At the GGA-PBEsol level, Nb4C2SiSn [P-6m2] shows an enthalpy of formation of -0.59 eV per atom.
At the HSE06+BSE level, cubic potassium tantalum oxide (initialized in Pm-3m symmetry) shows a n_BSE(589 nm) of 2.419. In experiments on KTaO3 (Pm-3m), the refractive index is 2.24 (cubic perovskite, single crystal, paraelectric phase).
At the GGA-PBEsol level, AlGeSb [P-3m1] shows a second-order elastic constant C33 of 107.3 GPa, a second-order elastic constant C44 of 25.90 GPa, a Poisson's ratio (Voigt–Reuss–Hill average) of 0.276, a H_V (empirical estimate) of 4.282 GPa, a polycrystalline longitudinal sound velocity of 4.537 km/s and a transverse wave speed c_T in a polycrystalline solid of 2.524 km/s.
According to rVV10+SOC, Ge2NiF6 [P-3] has an orientationally averaged effective hole mass (harmonic average) of 3.898 m₀, a maximum atom-resolved spin moment of 1.688 μB and a maximum absolute m_orb over all atomic sites of 0.151 μB.
According to r²SCAN, CuGeAsTe [R3m] (remark: without LO-TO splitting) has a highest-frequency Γ mode without LO–TO splitting of 246 cm^-1.
According to r2SCAN+rVV10, Al [Fm-3m] has a mean atomic volume of 15.9 A^3/atom. In the lab, Al (Fm-3m) shows a volume of 16.60 Å³/atom (diffraction).
At the r²SCAN level, Ga3AlSb2As2 [Pmm2] shows a volumetric mass density of 5.063 g cm⁻³, an average nearest-neighbor distance of 2.529 Å, a lattice parameter a of 4.181 Å, a b-axis lattice constant of 4.182 Å, a lattice constant c of 11.81 Å and an average of the 4 shortest interatomic distances from the Sb site of 2.621 Å.
At the WC level, MgVPd2 [P4/mmm] shows a density of states N(E) averaged over approximately E_F ± 0.2 eV of 0.747 states/eV per atom.
According to r²SCAN, Hf2ZrTaN4 [Pmm2] has a mean atomic volume of 11.4 A^3/atom.
At the GGA-PBEsol level, PtAu2 [C2/m] shows a density of states N(E) averaged over approximately E_F ± 0.2 eV of 0.517 states/eV per atom.
At the GGA-PBEsol level, Ru2Cu [P-6m2] (on the lattice of Ru2Rh) shows a net spin moment of 0.08 μB per atom.
According to GGA-PBEsol, Y4AgZn [P4/mmm] has a density of states N(E) averaged over approximately E_F ± 0.2 eV of 1.422 states/eV per atom, a G_VRH of 27.93 GPa, a polycrystalline Young's modulus (Hill) of 71.62 GPa, a second-order elastic constant C11 of 79.44 GPa, a second-order elastic constant C12 of 43.13 GPa and a second-order elastic constant C13 of 41.90 GPa.
At the optB88-vdW level, YTaAs [I4/mmm] (+0.75% biaxial strain parallel to (001)) shows a mean atomic volume of 20.7 A^3/atom.
According to mBEEF, Hf2ZrTiN4 [Pmm2] (remark: doubtful: it includes the strain energy of another functional's geometry) has an enthalpy of formation of -1.81 eV per atom.
According to r²SCAN, HfNb5Pd2 [Immm] (-2% biaxial strain parallel to (100)) has a softest optical mode frequency at q = 0 (negative if unstable) of 75.48 cm^-1.
According to GGA-PBEsol, AgPbTeF [P4/nmm] (at 1.5 GPa) has a softest optical mode frequency at q = 0 (negative if unstable) of 41.83 cm^-1, a direction-averaged optical dielectric constant of 12.23 and a zero-frequency electronic refractive index (directional average) of 3.497.
According to GGA-PBEsol, MgLi2SnSSe3 [Cm] has an electron effective mass of 0.24 m₀.
At the SCAN+rVV10 level, Cs2SI4 [I4/mmm] shows a mean atomic volume of 49.6 A^3/atom.
According to G0W0+BSE, InAlB2N4 [Pm] (in the unit cell of GaAlB2N4) has a n_BSE(589 nm) of 2.285.
At the GGA-PBEsol level, zinc-blende gallium(III) phosphide shows a κ_l,avg (300 K) of 103.2 W m-1 K-1 and an average lattice thermal conductivity of the isotopically pure crystal at 300 K of 115.5 W m-1 K-1. As measured, it has a thermal conductivity of 79.5 W/(m K) (298 K).
According to MACE-MPA-0 (machine-learned potential), SrCa2SnO [P4/mmm] has a G_VRH of 40.52 GPa, a polycrystalline Young's modulus (Hill) of 97.87 GPa, a second-order elastic constant C11 of 95.39 GPa, a second-order elastic constant C12 of 44.29 GPa, a second-order elastic constant C13 of 28.87 GPa and a second-order elastic constant C33 of 107.3 GPa.
At the rVV10 level, ReMoS3Te [P3m1] (under 3 GPa pressure) (remark: without LO-TO splitting) shows a highest-frequency Γ mode without LO–TO splitting of 437 cm^-1.
At the GGA-PBEsol level, CaPdBi2O6 [R3] (in the unit cell of SrPdBi2O6) shows a theoretical lowest direct bandgap of 1.143 eV.
According to OFR2, Pt2CuGa [I4/mmm] (remark: doubtful: it includes the strain energy of another functional's geometry) has an enthalpy of formation of -0.49 eV per atom.